WSSe in P-3m1, P-3m1 atomic arrangement with 10% mixed pairs by PET-OMAD-S (machine-learned potential) (remark: doubtful: it includes the strain energy of another functional's geometry) => total-energy difference E − E(ordered P3m1) 0.038 meV atom⁻¹
MnFe2Pd4Pt5 in Pmm2 by LDA => average DOS within approximately ±0.4 eV of the Fermi level 0.961 states/eV per atom, spin polarization near EF -23.64 %, maximum local spin moment 3.607 μB
CaAl2ZrO6 in P4/mmm by rSCAN => calculated bandgap energy 2.10 eV
GaAlNP in P3m1, (0001) biaxial strain, ε = -0.8% by PBE => energy difference ΔE with respect to the unstrained lattice 1.415 meV atom⁻¹, mean in-plane stress (negative in compression) -1.842 GPa
InGa2N3 in R3, ε_biax = +2.4% in the (0001) plane, all other strains zero by GFN1-xTB (tight binding) => energy difference ΔE with respect to the unstrained lattice 10.21 meV atom⁻¹, mean in-plane stress (negative in compression) 4.538 GPa
cubic barium zirconate in Pm-3m, P = 8 GPa, initial space group R3m by WC => enthalpy relative to the Pm-3m phase 0.00 meV atom⁻¹
Au2CuIn3Sn6 in P3m1, (0001) biaxial strain, ε = +1.6% by PBEsol => calculated bandgap energy 0.00 eV
wurtzite gallium arsenide by GFN1-xTB (tight binding) (remark: without LO-TO splitting) => highest-frequency Γ mode without LO–TO splitting 216 cm^-1 [experimental value: GaAs (P63mc): highest zone-centre phonon = 267 cm⁻¹ (nanostructure, Raman scattering at room temperature)]
trinickel silicide in Fm-3m by PET-OMat-S (machine-learned potential) => atomic volume 10.8 Å3/atom
diindium pentatelluride in I4/m by LAK (remark: doubtful) => electron effective mass 0.28 m_e
MgFeO2 in P4/mmm by PBE => net magnetization 0.74 μB/atom
Cu2TlSe2O10 in C2/m, (001) biaxial strain, ε = -1.5% by LDA (remark: doubtful) => atomic volume 13.1 Å3/atom
GeScInSe4 in I-4m2, -3% uniaxial strain along [001] by PBEsol => atomic volume 22.9 Å3/atom
In2GeSiO7 in Cm, (001) biaxial strain, ε = +2% by PBE+D3(BJ) => calculated Eg (direct) 2.412 eV
tetragonal barium titanate in P4mm, (100) biaxial strain, ε = +1.5% by PBEsol => energy difference ΔE with respect to the unstrained lattice 3.754 meV atom⁻¹, mean in-plane stress (negative in compression) 3.334 GPa
rock-salt TiN in Fm-3m, -0.75% biaxial strain in the (110) plane by PET-OMat-S (machine-learned potential) => atomic volume 9.5 Å3/atom [experimental value: unstrained TiN (Fm-3m): volume = 9.49 Å³/atom (diffraction)]
Na2Li2OI2 in I4/mmm by SevenNet-0 (machine-learned potential) => C44 8.38 GPa
CaSrSn2O6 in Pmm2 by r²SCAN+rVV10 => calculated bandgap energy 1.75 eV
SnGe3Se4 in Pm, +2% [100] uniaxial strain, lateral dimensions fixed by HSE06@PBE => calculated Eg (direct) 1.417 eV
chalcopyrite MgSnAs2 in I-42d by PBE => crystal density 4.254 g cm⁻³, ⟨dNN⟩ 2.645 angstrom, a-axis lattice constant 6.152 angstrom, c-axis length 12.08 angstrom, average distance from the Sn site to its 4 nearest neighbors 2.654 angstrom
SiPS3, 2D sheet by HSE06@PBE => calculated Eg (direct) 2.428 eV
Ti8Al2C3N3 in P-3m1 by MACE-MPA-0 (machine-learned potential) => frequency of the lowest Γ-point optical mode (negative values denote imaginary frequencies) 61.05 cm^-1
rutile germanium dioxide by LAK => atomic volume 9.6 Å3/atom [experimental value: volume = 9.26 Å³/atom (diffraction)]
CoPt2RuSi4 in Pm, under an applied pressure of 6 GPa by LDA (VWN) => calculated bandgap energy 0.00 eV
silica in C2/c, (010) biaxial strain, ε = -1.6% by non-SCC DFTB (tight binding) => energy difference ΔE with respect to the unstrained lattice 2.167 meV atom⁻¹, mean in-plane stress (negative in compression) -1.576 GPa
SiGe5P8 in Pm by PBE => atomic volume 23.3 Å3/atom
C15 CaAl2 in Fd-3m, under an applied pressure of 1 GPa by r2SCAN => average DOS within approximately ±0.2 eV of the Fermi level 0.423 states/eV per atom
CuInCl4 in P2/m, under an applied pressure of 2 GPa by LDA => calculated bandgap energy 0.66 eV
TaVN2 in Imm2 by PET-OMat-S (machine-learned potential) (remark: without LO-TO splitting) => highest-frequency Γ mode without LO–TO splitting 649 cm^-1
scandium niobate in Cmmm by PBEsol => atomic volume 11.7 Å3/atom
wurtzite aluminum phosphide in P63mc, ε_[11-20] = +3%, uniaxial by GW (G0W0 from PBE) => calculated Eg (direct) 3.005 eV [experimental value: unstrained AlP (F-43m): smallest direct gap = 3.6 eV (298 K, at zone centre)]
Co2TiAl4 in Cm, -2.25% [001] uniaxial strain, lateral dimensions fixed by PBEsol => calculated bandgap energy 0.00 eV